First-principles data

[vdW-DF2] Sn2Si4C3Ge3 (Pm) (remark: doubtful): electronic DOS in a window of about ±0.4 eV centered on the Fermi energy = 0.227 states/eV per atom
[HSEsol] ordered PbS0.4Se0.6 (Immm) (remark: doubtful): harmonic average of the effective mass of holes over crystal directions = 0.132 m_0
[r²SCAN+D3(BJ)-ATM] Ag3Cu2 (P4/nmm), (101)-oriented surface, 11.2-Å-thick slab: specific surface energy = 1.47 J m-2
[rVV10] Hf2ZrTiSe8 (C2/m), sheet, 2-layer-thick film: VBM depth below vacuum = 5.66 eV
[DFT (r2SCAN)] Y3Ni2Zn (P4/mmm): volume per atom = 20.2 Å3/atom
[PBEsol+DMFT] CuNiIrS4 (Imma), neutral Cu vacancy, 28-atom cell: largest long-lived d-shell local moment in the paramagnetic state = 0.106 Bohr magnetons, maximum instantaneous local moment of a d shell = 1.117 Bohr magnetons
[hybrid DFT (HSE06)] Hf2Ti2VN5 (R-3m), phosphorus atom occupying a nitrogen lattice site (P_N) (next to 6 Hf), dopant: P, 20%: electronic DOS in a window of about ±0.4 eV centered on the Fermi energy = 0.400 states/eV per atom
[hybrid DFT (HSE06)] NaIrS2 (P-3m1), (11-20) surface, 7.3 Å film: calculated minimum vertical band gap = 1.337 eV
[hybrid DFT (HSE06)] wurtz-stannite Ag2CdSiS4, chlorine atom occupying a sulfur lattice site (Cl_S) (site 1 of 3), 1 in every 16 substituted: calculated max. energy gap near EF = 2.014 eV, calculated ε(lowest unoccupied) − ε(highest occupied) = 0.000 eV [lab value: undoped Ag2CdSiS4 (Pmn21): band gap 2.56 eV (powder, diffuse reflectance)]
[DFT (r2SCAN)] In2Ga2N3As (P3m1), (11-20)-oriented surface, 7.1-Å-thick slab: conduction band minimum below the vacuum level = 4.51 eV
[hybrid DFT (HSE06)] ZrB2, (10-11) film, thickness t ≈ 13 Å: work function = 4.14 eV
[DFT (r2SCAN)] VZn2Ga (P4/mmm), neutral Zn-on-Ga antisite, 32-atom cell: electronic DOS in a window of about ±0.4 eV centered on the Fermi energy = 0.329 states/eV per atom
[DFT-PBEsol] Rh4Co (R-3m): volume per atom = 13.0 Å3/atom
[DFT-PBEsol] Ru5AuGa6 (Immm), (001)-oriented surface, 19.1-Å-thick slab: electronic DOS in a window of about ±0.2 eV centered on the Fermi energy = 0.620 states/eV per atom
[hybrid DFT (HSE06)] CaCo2BP (I4mm): calculated E_gap = 0.00 eV
[DFT (r2SCAN)] CaMgCu (P-62m): electronic DOS in a window of about ±0.2 eV centered on the Fermi energy = 0.570 states/eV per atom